Simulation summary

Task: estimate the revTPSS result for rock-salt aluminium arsenide.
Answer: volume 18.1 Å^3/atom
In experiments on AlAs (F-43m), the volume is 22.67 Å³/atom (diffraction).

Task: estimate the PBE+U result for CdFeTe₃O₈ (C2).
Answer: lattice parameter along the a axis 13.19 angstrom, unit cell dimension b 5.565 angstrom, lattice parameter c 12.16 angstrom and cell angle beta (conventional cell) 96.70 °

Task: estimate the PBE result for MnFeCo₆ (Fm3̄m) (remark: doubtful).
Answer: net spin moment 1.71 μB per atom

Q: What does PBE give for YScAlN3 (C2/m) (at 1.5 GPa)?
A: The CBM effective mass is 0.30 m0.

Task: estimate the PBEsol result for NiAs-type chromium(II) telluride (remark: not the ground state).
Answer: net spin moment 0.00 μB per atom
Experimentally, it has a saturation moment per atom of 1.2 μB.

Q: What does PBEsol give for rock-salt CaS (Fm-3m)?
A: The volume is 22.4 Å^3/atom.
Measurements on CaS (Fm-3m) find a volume of 23.03 Å³/atom (diffraction).

Q: What does non-SCC DFTB (tight binding) give for SiO2 (Cc) (-4.5% uniaxial strain along [100]) (remark: doubtful)?
A: The volume is 14.0 Å^3/atom.
In the lab, unstrained SiO2 (Cc) shows a volume of 14.74 Å³/atom (diffraction).

Task: estimate the revPBE result for TaNbN₂ (Imm2).
Answer: formation enthalpy -1.21 eV atom⁻¹

Q: What does PBE give for a sheet of CrGeTe₃ (chromium germanium tritelluride) (biaxial in-plane strain ε = +1.2%)?
A: The VBM depth below vacuum is 5.00 eV.

Q: What does EDIP (force field) give for SiC (carborundum) (P3m1)?
A: The VRH shear modulus G is 152.2 GPa, the Young's modulus (Voigt–Reuss–Hill average) is 372.8 GPa, the stiffness matrix element C11 is 437.6 GPa, the stiffness matrix element C12 is 128.0 GPa, the stiffness matrix element C13 is 112.3 GPa and the stiffness matrix element C33 is 453.1 GPa.
Experimentally, SiC (phase not stated) has a shear modulus of 192 GPa (ceramic, armour-grade tile, density 3.154 g/cm3, ultrasonic). Experimentally, SiC (α, P63mc) has a Young's modulus of 440 GPa (particles).

Q: What does PBE give for Sb (elemental antimony) (R3̄m) (initial symmetry P21/m)?
A: The calculated bandgap is 0.00 eV.
When Sb (amorphous) is measured, the band gap is 0.1 eV.

Task: estimate the r2SCAN+D3(BJ) result for SnGeSSe3 (P3m1) (-0.8% biaxial strain in the (0001) plane).
Answer: E(ε) − E(0) 1.597 meV atom⁻¹ and mean in-plane stress σ∥ (positive = tensile) -1.276 GPa